Calculated properties

1. Co₇Al [Fm3̄m]: PET-OMat-S (machine-learned potential) lowest zone-centre optic mode frequency (negative when imaginary) 92.61 cm-1
2. CuY₂ScN [P4/mmm]: GGA-PBEsol average DOS within approximately ±0.2 eV of the Fermi level 0.688 states/eV per atom, G_Hill 59.94 GPa, Hill Young's modulus EH 149.1 GPa, elastic stiffness c11 183.8 GPa, elastic stiffness c12 34.86 GPa, elastic stiffness c13 53.81 GPa
3. Mo₂IrRh [P4/mmm]: PET-MAD-S 1.6 (machine-learned potential) (remark: without LO-TO splitting) ω_max(Γ) 194 cm-1
4. L12 ZrPt₃, +1.5% biaxial strain in the (001) plane: LDA (remark: without LO-TO splitting) ω_max(Γ) 186 cm-1
5. RaAuSeF [P4/nmm], -1.5% biaxial strain in the (110) plane: PET-MAD-S 1.6 (machine-learned potential) (remark: without LO-TO splitting) ω_max(Γ) 231 cm-1
6. DyFe₂O₆ [P3̄1m]: r²SCAN E_f -2.04 eV per atom
7. 1T-palladium ditelluride, +2% uniaxial strain along [11-20]: r²SCAN calculated energy band gap 0.00 eV; vs experiment: unstrained PdTe2 (P-3m1): band gap 0 eV (a metal, no gap)
8. MgY₂Cu [P4/mmm]: r²SCAN atomic volume 24.4 Å^3/atom
9. Sc₃Cu₂Zn₃ [P6̄2m]: TM (remark: doubtful: it includes the strain energy of another functional's geometry) E_f -0.22 eV per atom
10. ordered Cd₀.₅Zn₀.₅SiAs₂ [I4̄], +1% biaxial strain in the (100) plane: PBE0 lowest zone-centre optic mode frequency (negative when imaginary) 65.39 cm-1
11. EuAg₅ [F4̄3m]: HSE calculated energy band gap 0.00 eV
12. WTiSi₃C₅ [P3m1]: WC average DOS within approximately ±0.2 eV of the Fermi level 0.336 states/eV per atom
13. LiAuAl₂S₄ [I4̄]: HSE calculated energy band gap 3.09 eV
14. Sc2PBi [P63/mmc], +1.5% biaxial strain in the (11-20) plane, other dimensions held: HISS average DOS within approximately ±0.2 eV of the Fermi level 0.187 states/eV per atom, total energy per atom referenced to zero strain 6.330 meV/atom, ⟨σ∥⟩ (tension positive) 2.900 GPa
15. Li₃Ga [Fm3̄m], at 3 GPa: LDA atomic volume 13.5 Å^3/atom
16. SrCu₂O₂ [I4₁/amd], +2% uniaxial strain along [001]: HSE calculated energy band gap 3.16 eV; vs experiment: unstrained SrCu2O2 (tetragonal, I41/amd): optical gap 3.3 eV (direct, approximate)
17. K₂MnCl₅Br [I4mm]: optB88-vdW maximum site-projected spin moment 2.861 μ_B
18. Ca₂AuO₂Br [R3̄m]: SevenNet-0 (machine-learned potential) (remark: without LO-TO splitting) ω_max(Γ) 516 cm-1
19. Pb₂CaMoO₆ [C2/m], on the lattice of Ba2CaMoO6: GGA-PBEsol (remark: without LO-TO splitting) ω_max(Γ) 727 cm-1
20. Ti₂TaAl₃ [Pmmm]: HSE12s lowest zone-centre optic mode frequency (negative when imaginary) 79.01 cm-1
21. PdSiS₃ [C2/m], -1.5% uniaxial strain along [010]: LDA total energy per atom referenced to zero strain 1.904 meV/atom, uniaxial stress (+ tensile, − compressive) -2.118 GPa
22. Rb2TlI3 [Immm], -1.5% biaxial strain in the (001) plane: HSE longest Tl bond length in the first coordination shell 3.609 Å, strain perpendicular to the (001) plane 1.302 %
23. ordered HfRhAs₀.₅P₀.₅ [P4̄m2]: LDA directionally averaged hole effective mass (harmonic mean) 0.276 m0
24. Ta3TiN2 [P3m1]: optPBE-vdW atomic volume 13.4 Å^3/atom
25. LiNbO3-type zinc metastannate [R3c], +3% biaxial strain in the (11-20) plane: r²SCAN cell length a 5.357 Å, unit cell dimension c 14.44 Å, D_calc 6.632 g/cm3, mean nearest-neighbour distance 2.011 Å, min. Sn–1NN distance 2.039 Å, longest Sn bond length in the first coordination shell 2.150 Å; vs experiment: unstrained ZnSnO3 (R3c): a = 5.262, c = 14.003 Å (powder)
26. Ta3MnRh4 [I4/mmm]: HSE average DOS within approximately ±0.2 eV of the Fermi level 0.539 states/eV per atom, spin polarization around the Fermi energy -4.18 %, maximum site-projected spin moment 4.262 μ_B
27. Ga2AlN2Sb [P3m1]: r²SCAN lowest zone-centre optic mode frequency (negative when imaginary) 42.04 cm-1
28. KInO₂ [P6₃/mmc], +1% biaxial strain in the (11-20) plane: r²SCAN total energy per atom referenced to zero strain 1.716 meV/atom, ⟨σ∥⟩ (tension positive) 1.875 GPa
29. CdPtSn₂O₆ [Cmmm], +1.5% uniaxial strain along [001]: r²SCAN calculated energy band gap 0.00 eV
30. MgLu2HfO6 [R-3]: HSE06+BSE refractive index n at 589 nm with electron-hole interaction 2.064
31. AlBP₂ [R3m], at 8 GPa: PET-OMat-S+D3(BJ) (machine-learned potential) (remark: without LO-TO splitting) ω_max(Γ) 757 cm-1
32. ordered Ga₀.₈Al₀.₂As₀.₄Sb₀.₆ [Imm2]: r2SCAN+SOC calculated smallest valence-to-conduction band gap at the same k-point 0.340 eV